Simulation summary

Br2 Cl4 Se1 Tl2 (I4/mmm, #139), (001)-plane biaxial strain: +1.5% by DSH => theoretical smallest valence-to-conduction band gap at the same k-point 3.950 eV
LiBaBi (P63/mmc) by SCAN0 => theoretical smallest valence-to-conduction band gap at the same k-point 1.952 eV
C6 F8 O4 (P-1, #2) by r²SCAN+D3(BJ) => theoretical smallest valence-to-conduction band gap at the same k-point 3.474 eV
RbKH2S2O6 (P1) by PBEsol+D3 => theoretical smallest valence-to-conduction band gap at the same k-point 4.912 eV
Ag1 F1 Ra1 S1 (P4/nmm, #129) by r²SCAN => theoretical smallest valence-to-conduction band gap at the same k-point 1.680 eV
C3H7NO2Te (P2_12_12_1, #19) by r²SCAN+D3(BJ) => theoretical smallest valence-to-conduction band gap at the same k-point 3.783 eV
ε-MoO3, shear strain of +3% between the [100] and [010] directions by B1WC => theoretical smallest valence-to-conduction band gap at the same k-point 4.097 eV, median optical excitation energy 7.081 eV; vs experimental value: MoO3 (orthorhombic alpha-MoO3, Pnma): smallest direct gap = 3.2 eV (nanostructure, diffuse reflectance spectroscopy)
MgCdSeTe (R3m) by evGW0@PBEsol => theoretical smallest valence-to-conduction band gap at the same k-point 1.935 eV
Al4 C4 Si1 (P6_3mc, #186) by PBEsol+D3(BJ) => theoretical smallest valence-to-conduction band gap at the same k-point 1.726 eV; vs experimental value: smallest direct gap = 3.2 eV (hexagonal wurtzite-type Al4 C4 Si1, phase modulated spectroscopic ellipsometry)
Ba1 Pt1 S6 Te1 (P312, #149) by DD-RSH-CAM => theoretical smallest valence-to-conduction band gap at the same k-point 1.682 eV
La2 N4 Nb1 O2 Ta1 (Pm, #6), in the Y2TaNbN4O2 lattice by HSE06 => theoretical smallest valence-to-conduction band gap at the same k-point 3.194 eV, hole effective mass m_h* harmonically averaged over directions 1.123 m₀
Al1 Mg1 Sc1 Te4 (I-4, #82) by r²SCANh => theoretical smallest valence-to-conduction band gap at the same k-point 2.583 eV
C4H6N2O4 (P-1, #2), under 1 GPa pressure by PBE0 => theoretical smallest valence-to-conduction band gap at the same k-point 5.545 eV
Al1 Cs1 S2 (C2/c, #15), uniaxial strain ε = -0.75% along [010] by PBE0-1/3 => theoretical smallest valence-to-conduction band gap at the same k-point 5.825 eV
Ga2 Te3 (I4_1md, #109) by LDA => theoretical smallest valence-to-conduction band gap at the same k-point 1.058 eV
Cl6 In1 Tl1 (C2, #5) by r²SCAN+D3(BJ) => theoretical smallest valence-to-conduction band gap at the same k-point 2.874 eV